## BaS2 [C2/c]
DFT (LDA) results
unit-cell edge length a: 8.983 Å
lattice parameter b: 4.637 Å
c-axis lattice parameter: 8.899 Å
density: 4.085 g cm⁻³
mean distance to the closest neighbouring atom: 2.434 Å
⟨dNN⟩ for S: 2.114 Å
experiment: a = 9.299, b = 4.736, c = 8.993 Å (diffraction, on the paper's own axes), density = 3.84 g/cm³ (YbS2 type, single crystal, X-ray density, X-ray diffraction)

## AlInO₆Sc₂ [R3], point defect Sn_Al, 1 in every 4 substituted
DFT (LDA) results
unit-cell edge length a: 5.230 Å
c-axis lattice parameter: 13.90 Å
average distance from the dopant site to its 6 nearest neighbors: 2.075 Å
lattice volume change on a per-atom basis: 3.087 %